First-principles data

crystal, space group, case, functional, remark, result, lab value
SnPbO2, -, "2D slab, +1.5% uniaxial strain along a shortest lattice vector", LDA, doubtful, electron affinity χ 3.10 eV, -
GaSc5N6, C2/m, -, PET-OMat-S (machine-learned potential), -, softest optical mode frequency at q = 0 (negative if unstable) 80.14 cm⁻¹, -
Au4N3Br2Cl, C2, -, PBE, doubtful, D(E) averaged from about 0.2 eV below to about 0.2 eV above EF 0.285 states/eV per atom, -
defect chalcopyrite cadmium aluminum selenide, I-4, -, PBEsol, -, softest optical mode frequency at q = 0 (negative if unstable) 64.78 cm⁻¹; average high-frequency dielectric constant 6.480; long-wavelength index of refraction (isotropic average) 2.546; ne − no -0.022, -
CdNaO2, R-3m, -, PBEsol, -, formation energy per atom -0.97 eV per atom, -
WTaN2, Pmm2, -, RPBE, -, D(E) averaged from about 0.2 eV below to about 0.2 eV above EF 0.406 states/eV per atom; ⟨vF⟩ 4.941 10⁵ m/s, -
Ni3CdK4F12, R-3m, -, PBE+U, -, length of lattice vector a 5.954 Å; unit-cell parameter c 30.39 Å, -
Ti2TaWCo8, R3m, -, SevenNet-0 (machine-learned potential), -, stiffness matrix element C44 54.16 GPa, -
PbSrHf2O6, P4/mmm, -, PBEsol, -, density 8.883 g/cc; mean nearest-neighbour distance 2.226 Å; length of lattice vector a 4.119 Å; unit-cell parameter c 8.241 Å; mean bond length between the Pb site and its 12 nearest neighbours 2.935 Å, -
SnPbK2O3, C2, +2% biaxial strain in the (001) plane, LAK, -, calculated band gap 1.55 eV, -
MgPb2TeO6, I4/mmm, -, PBE, -, length of lattice vector a 5.709 Å; unit-cell parameter c 8.072 Å; density 8.361 g/cc; mean nearest-neighbour distance 2.142 Å, -
bismuth diselenide, P63/mmc, -, SCAN, doubtful: it includes the strain energy of another functional's geometry, energy relative to the C2/m phase 270.6 meV atom⁻¹, -
3C-elemental silver, -, at 9 GPa, EAM (force field), -, volume per atom 15.9 Å³ per atom, Ag (Fm-3m) at ambient pressure: volume 17.06 Å³/atom (diffraction)
Ag4NaBr5, C2/m, +1.6% biaxial strain in the (001) plane, MACE-MPA-0 (machine-learned potential), -, strain-induced change in total energy 1.536 meV atom⁻¹; ⟨σ∥⟩ (tension positive) 0.579 GPa, -
AlBNP, P-6m2, +3% uniaxial strain along [11-20], r2SCAN+D3(BJ), -, calculated lowest direct band-gap energy E_dir 0.634 eV, -
Bi2AlIn, R-3m, "+3% uniaxial strain along [0001], other dimensions held", PBE, -, D(E) averaged from about 0.2 eV below to about 0.2 eV above EF 0.626 states/eV per atom; ⟨vF⟩ 7.924 10⁵ m/s, -
HgBa2CdO4, P4/mmm, -, SevenNet-l3i5 (machine-learned potential), -, softest optical mode frequency at q = 0 (negative if unstable) 21.14 cm⁻¹, -
zinc-blende GaN, F-43m, -, HSE06@PBE, -, calculated lowest direct band-gap energy E_dir 2.743 eV, "band gap 3.23 eV (zincblende, direct, modulated photoreflectance)"
scandium tantalate, Cmc21, -, PBEsol, doubtful, conduction-band effective mass 2.10 mₑ, -
AlMn7Sc4, P-3m1, -1% uniaxial strain along [11-20], LDA, -, D(E) averaged from about 0.4 eV below to about 0.4 eV above EF 1.132 states/eV per atom, -
Tl2SbBr, P-6m2, -, PBEsol, doubtful: it includes the strain energy of another functional's geometry, formation energy per atom -0.25 eV per atom, -
Si2N2O, Cmc21, +1% uniaxial strain along [001], HSE06@PBE, -, calculated band gap 6.32 eV, -
ZrTi2PtSi4, Pm, -, PET-OMat-S (machine-learned potential), -, compression modulus 137 GPa, -
InScN2, P3m1, -, PET-OMAD-S+D3(BJ) (machine-learned potential), -, softest optical mode frequency at q = 0 (negative if unstable) 115.0 cm⁻¹, -
TaNbO5, Pm, at 6 GPa, r²SCAN, -, volume per atom 13.5 Å³ per atom, -
InY2ScO6, R3, -, PBEsol, -, calculated band gap 3.81 eV, -
ZnCdS2, P3m1, +0.75% uniaxial strain along [1-100], PBE, -, volume per atom 23.1 Å³ per atom, -
tin, P63/mmc, -, PBE, -, length of lattice vector a 4.701 Å; unit-cell parameter c 15.37 Å; density 5.362 g/cc; mean nearest-neighbour distance 2.875 Å; shortest distance between tin and a neighbouring atom 2.873 Å, "Sn (A5, I41/amd): density 7.3 g/cm³ (298 K)"
WNbS4, P-6m2, +0.5% biaxial strain in the (0001) plane, LDA, -, D(E) averaged from about 0.2 eV below to about 0.2 eV above EF 0.430 states/eV per atom, -
LaGe2, P6/mmm, -, PBEsol, -, volume per atom 23.2 Å³ per atom, -
NaPb, P4/mmm, -, PBE+D3, -, D(E) averaged from about 0.2 eV below to about 0.2 eV above EF 0.460 states/eV per atom; ⟨vF⟩ 10.56 10⁵ m/s, -
periclase (magnesia), -, at 10 GPa, PBE, -, average high-frequency dielectric constant 3.156; long-wavelength index of refraction (isotropic average) 1.777; ne − no 0.000, "MgO (Fm-3m) at ambient pressure: refractive index 1.66 (at 4300 nm, 298 K); MgO (cubic, Fm-3m) at ambient pressure: electronic permittivity 2.964"